RPA@PBEsol predicts that Hf2CoIn [P4/mmm, No. 123] (ferromagnetically ordered) (remark: doubtful: it includes the strain energy of another functional's geometry) has a formation energy of -0.23 eV per atom.

As measured, MgTiO3 (R-3) has a formation enthalpy of -1570 kJ/mol (298 K, Kubaschewski's thermochemical tables). r2SCAN predicts that MgTiO3 [R-3c, No. 167] has a formation energy of -3.17 eV per atom.

PBEsol predicts that SrPd5Ge2 [Immm] has a formation energy of -0.63 eV per atom.

r2SCAN+rVV10 gives GaBiC [R-3m, No. 166] a formation energy of 0.73 eV per atom.

r2SCAN predicts that Hf4AgIn3 [I4/mmm, No. 139] has a formation energy of -0.17 eV per atom.

r2SCAN predicts that Ca3Li4In2 [C2/m, No. 12] has a formation energy of -0.30 eV per atom.

LDA gives SnGeSSe3 [P3m1, No. 156] (remark: doubtful: it includes the strain energy of another functional's geometry) a formation energy of -0.25 eV per atom.

MS2 predicts that ZrHfCu [P4/nmm, No. 129] (remark: doubtful: it includes the strain energy of another functional's geometry) has a formation energy of -0.14 eV per atom.

PBEsol+D3(BJ) predicts that Si3CGe2 [P-4m2, No. 115] (remark: doubtful: it includes the strain energy of another functional's geometry) has a formation energy of 0.27 eV per atom.

PBEsol gives CoFe [R-3m, No. 166] a formation energy of 0.08 eV per atom.

PBEsol gives SrLa2SnO6 [R-3, No. 148] a formation energy of -2.84 eV per atom.

WC gives PdNiIn4 [P4/mmm, No. 123] (remark: doubtful: it includes the strain energy of another functional's geometry) a formation energy of -0.22 eV per atom.

WC predicts that Mn2Co3Si [P-3m1, No. 164] (remark: doubtful: it includes the strain energy of another functional's geometry) has a formation energy of -0.33 eV per atom.

Experiment gives NiSi (Pnma) a formation enthalpy of -86.3 kJ/mol. HSE06 gives NiSi [Pmmn, No. 59] (remark: doubtful: it includes the strain energy of another functional's geometry) a formation energy of -0.49 eV per atom.

HSE06 predicts that BeHgSiSe4 [I-4, No. 82] has a formation energy of -0.55 eV per atom.

PBEsol gives Cd2SnS2Te [P-3m1, No. 164] a formation energy of -0.40 eV per atom.

PBEsol predicts that Sc4ZrAg5 [P4/mmm, No. 123] has a formation energy of -0.24 eV per atom.

MACE-MPA-0 (machine-learned potential) gives Cu3O2 [R-3m] a formation energy of -0.53 eV per atom.

r2SCAN predicts that SrCu4Sn2 [I4/mcm, No. 140] has a formation energy of -0.23 eV per atom.

MACE-MPA-0 (machine-learned potential) gives Ta3V2Mo4 [P-3m1, No. 164] a formation energy of -0.10 eV per atom.

r2SCAN gives CsGeBiBr6 [P312, No. 149] a formation energy of -1.15 eV per atom.

LDA predicts that C3H12AlN [R3m] (remark: doubtful: it includes the strain energy of another functional's geometry) has a formation energy of -0.20 eV per atom.

PET-OMat-S+D3(BJ) (machine-learned potential) gives Ba3As2N [P-62m] a formation energy of -0.78 eV per atom.

PBEsol gives Ta3C2 [Cmcm, No. 63] a formation energy of -0.52 eV per atom.